DFT-r2SCAN run on SbSI (Pnma), (101) surface finished: valence band maximum below the vacuum level = 6.17 eV
DFT-r2SCAN run on (0 2 1)-oriented CoNi₃O₄ surface (Cmmm, No. 65) finished: valence band maximum below the vacuum level = 4.05 eV
r²SCAN+rVV10 run on (112̄0)-oriented AlH₆O₁₂P₃ surface (R3c, No. 161) finished: valence band maximum below the vacuum level = 7.37 eV
DFT-r2SCAN run on Cd2InSbTe2 (Imm2), (010) surface finished: valence band maximum below the vacuum level = 5.10 eV
r²SCAN+rVV10 run on Mg₂(CH₂O₂N)(BO₃) (P2₁, No. 4), (1 0 0) slab finished: valence band maximum below the vacuum level = 6.63 eV
r²SCAN+rVV10 run on (0 0 1)-oriented AsMnNdTe surface (Pmmn, No. 59) (remark: 4f levels left out) finished: valence band maximum below the vacuum level = 5.48 eV
DFT-r2SCAN run on (1 3 1)-oriented K₆MgPbS₁₂Sc₄ surface (P2/m, No. 10) finished: valence band maximum below the vacuum level = 4.94 eV
DFT-r2SCAN run on (0001)-oriented Ba₄Ir₂O₁₂Zr surface (R3̄m, No. 166) finished: valence band maximum below the vacuum level = 4.23 eV
DFT-r2SCAN run on (1 0 0)-oriented Co₃IrS₈Zn₂ surface (P4₃32, No. 212), no spin finished: valence band maximum below the vacuum level = 5.23 eV
r²SCAN+D4 run on (0 0 1)-oriented tellurium disulfide surface (P2/c, No. 13) finished: valence band maximum below the vacuum level = 5.63 eV
r²SCAN+rVV10 run on Cu2GeSb2S6 (Cm), (010) surface finished: valence band maximum below the vacuum level = 5.17 eV
DFT-r2SCAN run on (1 1 1)-oriented spinel zinc aluminum selenide surface finished: valence band maximum below the vacuum level = 5.53 eV
r²SCAN+rVV10 run on MgCd2TeSe2 (I-4m2), (116) surface finished: valence band maximum below the vacuum level = 5.91 eV
DFT-r2SCAN run on (1 0 2)-oriented Al₂AsP surface (I4̄2d, No. 122) finished: valence band maximum below the vacuum level = 5.79 eV
DFT-r2SCAN run on CsAgI2 (I4/mcm), (101) surface finished: valence band maximum below the vacuum level = 5.26 eV
DFT-r2SCAN run on (0 1 0)-oriented B₁₁PSi₂ surface (Cm, No. 8) finished: valence band maximum below the vacuum level = 4.83 eV
r²SCAN+rVV10 run on (1 0 0)-oriented Ag₂BiIO₆ surface (C2/m, No. 12) finished: valence band maximum below the vacuum level = 6.18 eV
DFT-r2SCAN run on (0 0 1)-oriented BCsI₄ surface (Pnma, No. 62) finished: valence band maximum below the vacuum level = 6.14 eV
r²SCAN+U run on NiO (Fm-3m), (100) surface finished: valence band maximum below the vacuum level = 5.23 eV [observed: NiO (Fm-3m): ionisation energy 5.4 eV]
DFT-r2SCAN run on (101̄1)-oriented Ga₂IrO₆ surface (P321, No. 150) finished: valence band maximum below the vacuum level = 6.91 eV
DFT-r2SCAN run on (101̄0)-oriented Be₁₉N₁₀O₂Si surface (P6₃/mmc, No. 194) finished: valence band maximum below the vacuum level = 4.53 eV
DFT-r2SCAN run on (1 0 0)-oriented chalcopyrite copper iron selenide surface finished: valence band maximum below the vacuum level = 5.85 eV
DFT-r2SCAN run on (1 0 0)-oriented germanium selenide surface (P2₁3, No. 198) finished: valence band maximum below the vacuum level = 5.17 eV [observed: GeSe (orthorhombic layered, Pnma): ionisation energy 5.12 eV ((100) face, UPS)]
r²SCAN+U run on (1 0 0)-oriented molybdenum(III) oxide surface (Pbcn, No. 60) finished: valence band maximum below the vacuum level = 4.07 eV